We ran MACE-MPA-0 (machine-learned potential) on Rh2In3 in P-3m1 and found that its polycrystalline shear modulus in the Voigt-Reuss-Hill approximation is 44.26 GPa, its VRH Young's modulus is 115.2 GPa, its single-crystal elastic constant C11 is 150.7 GPa, its single-crystal elastic constant C12 is 68.38 GPa, its single-crystal elastic constant C13 is 61.70 GPa and its single-crystal elastic constant C33 is 187.0 GPa. We ran PBEsol on body-centered tetragonal niobium dioxide in I41/a and found that its polycrystalline shear modulus in the Voigt-Reuss-Hill approximation is 84.63 GPa, its VRH Young's modulus is 226.2 GPa, its single-crystal elastic constant C11 is 372.4 GPa, its single-crystal elastic constant C12 is 112.1 GPa and its single-crystal elastic constant C13 is 181.8 GPa. When NbO2 (I41/a) is measured, the shear modulus is 97.7 GPa (tetragonal, 298 K, Hill average from single-crystal constants, ultrasonic pulse), the C11 is 433 GPa (low-temperature phase (distorted rutile), at low temperature), the C12 is 93 GPa (295 K, ultrasonic velocities) and the C13 is 171 GPa (single crystal, 293 K). When BaSbO3 in C2/m is calculated with PBEsol (remark: doubtful: the cell is unstable against strain in DFT), the polycrystalline shear modulus in the Voigt-Reuss-Hill approximation is 30.81 GPa, the VRH Young's modulus is 86.08 GPa, the ν (Hill average) is 0.397, the vL (polycrystal) is 5.158 km/s, the transverse sound velocity vt of the polycrystalline aggregate is 2.133 km/s and the elastic-constant Debye temperature TD is 291.0 K. We ran SevenNet-l3i5 (machine-learned potential) on CaBNO5 in P3121 and found that its polycrystalline shear modulus in the Voigt-Reuss-Hill approximation is 48.98 GPa, its VRH Young's modulus is 126.7 GPa, its single-crystal elastic constant C11 is 181.4 GPa, its single-crystal elastic constant C12 is 73.39 GPa, its single-crystal elastic constant C13 is 53.80 GPa and its single-crystal elastic constant C33 is 197.1 GPa. We ran PET-OMAD-S+D3(BJ) (machine-learned potential) on BiGaTeO6 in P312 and found that its polycrystalline shear modulus in the Voigt-Reuss-Hill approximation is 62.28 GPa, its VRH Young's modulus is 163.1 GPa, its single-crystal elastic constant C11 is 257.3 GPa, its single-crystal elastic constant C12 is 123.1 GPa, its single-crystal elastic constant C13 is 97.79 GPa and its single-crystal elastic constant C33 is 169.1 GPa. When SbAl3N4 in Cm is calculated with PET-OMat-S (machine-learned potential), the polycrystalline shear modulus in the Voigt-Reuss-Hill approximation is 29.47 GPa, the VRH Young's modulus is 77.25 GPa, the ν (Hill average) is 0.311, the vL (polycrystal) is 5.409 km/s, the transverse sound velocity vt of the polycrystalline aggregate is 2.835 km/s and the elastic-constant Debye temperature TD is 385.8 K. We ran r²SCAN on CuAu-ordered InGaSb2 and found that its polycrystalline shear modulus in the Voigt-Reuss-Hill approximation is 26.94 GPa, its VRH Young's modulus is 67.95 GPa, its single-crystal elastic constant C11 is 87.18 GPa, its single-crystal elastic constant C12 is 18.84 GPa, its single-crystal elastic constant C13 is 35.23 GPa and its single-crystal elastic constant C33 is 74.01 GPa. We ran PET-OMat-S (machine-learned potential) on Au2NiSn in P4/nmm and found that its polycrystalline shear modulus in the Voigt-Reuss-Hill approximation is 10.00 GPa, its VRH Young's modulus is 29.10 GPa, its single-crystal elastic constant C11 is 135.5 GPa, its single-crystal elastic constant C12 is 103.5 GPa, its single-crystal elastic constant C13 is 99.21 GPa and its single-crystal elastic constant C33 is 118.6 GPa. When ScV2Ga4 in I4/mmm is calculated with MACE-MPA-0 (machine-learned potential), the polycrystalline shear modulus in the Voigt-Reuss-Hill approximation is 64.54 GPa, the VRH Young's modulus is 164.3 GPa, the single-crystal elastic constant C11 is 200.3 GPa, the single-crystal elastic constant C12 is 120.3 GPa, the single-crystal elastic constant C13 is 64.27 GPa and the single-crystal elastic constant C33 is 194.7 GPa. We ran PET-OMat-S (machine-learned potential) on AlB6Sb7 in R3 and found that its polycrystalline shear modulus in the Voigt-Reuss-Hill approximation is 66.10 GPa, its VRH Young's modulus is 158.1 GPa, its single-crystal elastic constant C11 is 180.2 GPa, its single-crystal elastic constant C12 is 43.39 GPa, its single-crystal elastic constant C13 is 34.58 GPa and its single-crystal elastic constant C33 is 193.2 GPa. We ran SevenNet-l3i5 (machine-learned potential) on Yb2PdAuSb2 in P-4m2 and found that its polycrystalline shear modulus in the Voigt-Reuss-Hill approximation is 21.30 GPa, its VRH Young's modulus is 58.04 GPa, its single-crystal elastic constant C11 is 103.8 GPa, its single-crystal elastic constant C12 is 52.18 GPa, its single-crystal elastic constant C13 is 55.64 GPa and its single-crystal elastic constant C33 is 98.44 GPa. We ran MACE-MPA-0 (machine-learned potential) on Fe2Mn in Immm (remark: not the ground state) and found that its polycrystalline shear modulus in the Voigt-Reuss-Hill approximation is 89.47 GPa, its VRH Young's modulus is 217.6 GPa, its ν (Hill average) is 0.216, its vL (polycrystal) is 5.344 km/s, its transverse sound velocity vt of the polycrystalline aggregate is 3.216 km/s and its elastic-constant Debye temperature TD is 481.1 K.